Formula & Space group & Case & Theory & Remark & Result & measured \\
\hline
(100)-oriented FeCo2Ni2 surface & #12 & film thickness 3.5 Å & DFT-PBEsol & - & average distance from each atom to its closest neighbor 2.348 Å; film thickness t from the outermost nuclear positions 2.594 Å; min. internuclear distance 2.336 Å & - \\
SiO2 & Cc & (010) surface, 8.8 Å film & HSE06@PBE & - & electron affinity (EA) 4.43 eV & SiO2 (phase not stated): electron affinity 0.9 eV \\
La2Cl3Br3 & #6 & Se atom occupying a Cl lattice site (next to 4 Br, 4 Cl and 3 La), 16.7% Se-doped & DFT-PBEsol & - & net spin magnetisation per cell 1 Bohr magnetons; largest on-site spin moment 0.447 Bohr magnetons & - \\
Pt3Se4Te2 & #156 & 2D slab, 1 layer thick & PBE+D3(BJ) & - & average distance from each atom to its closest neighbor 2.579 Å; height difference Δz between the highest and lowest atoms 12.60 Å; cell parameter a 3.854 Å & - \\
Pb6Zr3Ti3O16Cl2 & #8 & middle pair & DFT-PBEsol & - & computed largest eigenvalue gap in the neighborhood of the Fermi level 2.412 eV; computed occupied-unoccupied gap 0.000 eV & - \\
TaSn2Se6 & #164 & - & PBE+D3(BJ) & - & N(E) within ~0.4 eV of EF 0.251 states/eV per atom & - \\
(110)-oriented WCoCuAl surface & #99 & film thickness 7.9 Å & DFT-PBEsol & - & N(E) within ~0.2 eV of EF 0.839 states/eV per atom; spin polarisation of the electronic states near the Fermi level -35.53 %; largest on-site spin moment 0.938 Bohr magnetons & - \\
Y2ScInN4 & I-4m2 & (100) surface, 12.0 Å film & PBE0+D3(BJ) & - & computed electronic band gap 2.79 eV & - \\
zinc-blende mercury(II) telluride & - & - & DFT-PBEsol & doubtful & Voigt–Reuss–Hill shear modulus 12.29 GPa; Young's modulus (Voigt–Reuss–Hill average) 33.60 GPa; single-crystal elastic constant C11 50.90 GPa; single-crystal elastic constant C12 37.63 GPa; single-crystal elastic constant C44 18.56 GPa; Poisson's ratio (Hill) 0.367 & shear modulus 14.7 GPa, Young's modulus 39.4 GPa (290 K, Hill average from single-crystal stiffnesses), C11 54.1 GPa (300 K), C12 38.1 GPa (zincblende, 290 K), C44 20.4 GPa (single crystal, 290 K), Poisson's ratio 0.344 (isotropic average of measured elastic constants) \\
Pb3S2Se & #12 & - & DFT-PBE & doubtful & hole eff. mass (directional harmonic avg.) 0.144 m₀ & - \\
Ag & Fm-3m & (111) surface, 9.6 Å film & r2SCAN+rVV10 & - & N(E) within ~0.2 eV of EF 0.295 states/eV per atom & - \\
α-anhydrous magnesium chloride & - & 2D slab, 1 layer thick & revPBE+D3(BJ) & - & computed electronic band gap 6.23 eV & bulk MgCl2 (R-3m): band gap 9.2 eV \\
Cs6OBr3Cl & #167 & - & DFT-PBE & doubtful: it includes the strain energy of another functional's geometry & energy of mixing ΔE_mix (reference states: Cs6OCl4 and Cs6OBr4, both in space group R-3c) -6.326 meV/atom & - \\
(100)-oriented Y2AlSi2 surface & #71 & film thickness 4.1 Å & DFT (r2SCAN) & - & electron work function 3.51 eV & - \\
(001)-oriented α-zinc diphosphide surface & - & film thickness 9.2 Å & DFT-PBEsol & - & electron affinity (EA) 3.68 eV & - \\
(10-10)-oriented wurtzite aluminium nitride surface & #186 & film thickness 13.5 Å & DFT (r2SCAN) & - & electron affinity (EA) 2.59 eV & AlN (P63mc): electron affinity 1.9 eV \\
Ag3In2BiO6 & #12 & - & DFT-PBEsol & - & E_form -0.97 eV/atom & - \\
WVS4 & #187 & neutral S vacancy defect (next to 3 W), 24-atom simulation cell, with respect to the elemental phases & DFT (LDA) & doubtful: it includes the strain energy of another functional's geometry & defect formation energy 3.74 eV & - \\
Fe6PtNi & P4/mmm & neutral Fe vacancy (next to 10 Fe and 4 Pt), 32-atom cell & DFT-PBE & - & average outward breathing displacement of the defect's nearest neighbours -0.022 Å; largest displacement magnitude among host-lattice atoms 0.050 Å & - \\
(0001)-oriented corundum-type indium sesquioxide surface & #167 & film thickness 9.7 Å & DFT (r2SCAN) & - & VBM depth below vacuum 6.78 eV & In2O3 (Ia-3): ionisation energy 8.15 eV \\
(100)-oriented SrZrAg2Ga2 surface & #44 & film thickness 8.6 Å & DFT-PBE & - & electron work function 3.45 eV & - \\
(110)-oriented MoNiSi surface & #216 & film thickness 9.9 Å & DFT-PBE & - & average distance from each atom to its closest neighbor 2.378 Å; film thickness t from the outermost nuclear positions 7.979 Å; min. internuclear distance 2.325 Å & - \\
In2GaAlN4 & #82 & Si atom occupying a Ga lattice site, substitution level 1/4 & DFT-PBE & - & cell parameter a 4.778 Å; unit-cell edge length c 9.291 Å; mean dopant-site bond length (CN = 4) 1.796 Å; relative change in volume per atom -0.797 % & - \\
Ag3In2 & #166 & - & DFT (r2SCAN) & - & atomic volume 19.7 Å^3/atom & - \\